DFT results

We ran r²SCAN on TiIn2Ge in P2_1/c and found that its D(E_F) is 0.45 per eV per atom.

When TiIr2O7 in P21/c is calculated with r²SCAN+rVV10, the V/N is 10.4 Å³/atom.

When Sb2SiS5 in P2_1/c is calculated with r²SCAN+rVV10, the theoretical minimum direct band gap is 1.81 eV.

We ran r²SCAN on LaInGa2O6 in Pbca and found that its formation enthalpy is -2.47 eV atom⁻¹.

When Mn2AlC in R-3m (double counting: fixed, bands: r2scan, kelvin: 300) is calculated with r²SCAN+DMFT at 300 K with a fixed double counting, the magnetic-ion contribution to the states at the poorer edge of the DMFT gap (0 if there is no gap or a wide band sets it) is 0.00 %.

We ran the RPA on a reaction (on r²SCAN's orbitals, with some energies from r²SCAN) on Ca2Cu2Si in C2/c (remark: from its rivals) and found that its RPA energy released on N2 uptake is 4.28 eV per molecule.

We ran r²SCAN on SrCuZnF7 in P2_1 and found that its D_calc is 4.76 g/cm^3, its energy relative to competing phases is -13 meV atom⁻¹ and its energy of cohesion is 4.06 eV atom⁻¹.

We ran r²SCAN on o-P2O5 and found that its V/N is 12.6 Å³/atom. When it is measured, the volume is 12.45 Å³/atom (diffraction).

When Nb4P3(100) in I-43d is calculated with r²SCAN, the WF is 4.20 eV.

When Sc5C3As in Pbam is calculated with r²SCAN, the V/N is 15.7 Å³/atom.

We ran a learned potential, on a structure that the potential relaxed and DFT didn't on BiInO3 in Cmc2_1 and found that its equilibrium volume V_0 from ML force field relaxation only (no DFT relaxation) is 13.66 Å³/atom, its MLFF formation energy E_form of the MLFF-optimised structure without DFT re-optimisation is -1.491 eV atom⁻¹ and its MLIP energy above competing phases (MLIP-relaxed structure, no DFT relaxation) is 60 meV atom⁻¹. In the lab, BiInO3 (Pna21) shows a volume of 13.99 Å³/atom (diffraction).

When ZrTi2N4 in C2/m is calculated with r²SCAN, the formation enthalpy is -1.71 eV atom⁻¹.

We ran r²SCAN on L12 Ni3Pt in Pm-3m and found that its maximum atomic magnetic moment μ_max is 0.91 μ_B, its magnetization is 0.70 T, its absolute spin polarisation at the Fermi level is 76 % and its energy by which FM order is favored over the best competing order is 83 meV per magnetic atom. In the lab, Ni3Pt (Pm-3m) shows a saturation moment per atom of 0.38 μB (Cu3Au type (L1_2), ordered, annealed, ordered; extrapolated to 0 K).

When Ca2SnS4(201) in Cmmm is calculated with r²SCAN+rVV10, the E_surf is 0.47 J/m^2.

We ran r²SCAN on V4MnNiIrSn in Pmm2 and found that its maximum atomic magnetic moment μ_max is 3.35 μ_B, its magnetization is 0.00 T and its absolute spin polarisation at the Fermi level is 0.00 %.

We ran HSE06 on Cs2CuF6 in I4/mmm and found that its theoretical minimum direct band gap is 2.18 eV.

We ran r²SCAN on PdAgGa2 in P4/mmm and found that its theoretical electronic band gap is 0.00 eV.

When Fe3In5O12 in P-6m2 is calculated with r²SCAN, the shear modulus is 66 GPa and the Young modulus is 177 GPa.

We ran r²SCAN+DMFT at 600 K with a fixed double counting, paramagnetic on Y2Mn3Ni in R-3m (double counting: fixed, bands: r2scan, kelvin: 600) and found that its theoretical paramagnetic-phase band gap from dynamical mean-field theory is 0.0 eV, its largest screened local moment along one axis from paramagnetic DMFT is 2.82 μ_B and its largest DMFT instantaneous on-site magnetic moment (z component) is 3.20 μ_B.

When the (11-1) surface of CrFe2P3 in P21/c is calculated with r²SCAN, the WF is 5.04 eV.

We ran r²SCAN on LaYIrO5 in C2/m and found that its formation enthalpy is -2.71 eV atom⁻¹.

When B17C5 in C2 is calculated with HSE06, the theoretical minimum direct band gap is 4.07 eV.

When ScPd2B in P6_222 is calculated with r²SCAN, the formation enthalpy is -0.68 eV atom⁻¹.

When W4Fe4Si3As in P-43m (temperature: 300) is calculated with Boltzmann equation in r²SCAN, the mean relative phonon linewidth at 300 K (BTE, r2SCAN) is 0.40 % and the relative coherence contribution to the lattice thermal conductivity at 300 K (BTE, r2SCAN) is 1.00 %.

When Ba3ZrO5 in P4/ncc is calculated with r²SCAN, the formation enthalpy is -3.12 eV atom⁻¹.

We ran r²SCAN on Mg6As in Cmcm and found that its net spin moment is 0.00 μB per atom.

When Fe4Ti3O12 in C2/m is calculated with r²SCAN+U, the maximum atomic magnetic moment μ_max is 3.94 μ_B, the magnetization is 0.00 T and the energy by which FM order is favored over the best competing order is -132 meV per magnetic atom.

When ZnGa2Te4 in I-42m is calculated with r²SCAN+rVV10, the formation enthalpy is -0.44 eV atom⁻¹.

We ran r²SCAN+rVV10 on La2FeTe4 in Pbam and found that its net spin moment is 0.00 μB per atom.

When Ru2IrO6 in P4_2/mnm is calculated with r²SCAN, the bulk modulus B_0 is 270 GPa.

When ZnGa2SnN4 in Pmn2_1 (light: 520, lifetime: 1, gap: HSE06, bands: semilocal) is calculated with a photovoltaic cell's simulation (drift-diffusion, with HSE06's gap and AMSET on r²SCAN's bands), the optical-to-electrical conversion efficiency under 520 nm laser irradiation is 59.9 %, the V_oc under 520 nm laser irradiation is 1.66 V, the zero-bias spectral responsivity (SR) at a laser wavelength of 520 nm is 409 mA/W and the PV cell fill factor under monochromatic laser light at 520 nm is 88 %.

When Hf8CoPd9Sn8 in F-43m is calculated with r²SCAN, the bulk modulus B_0 is 140 GPa.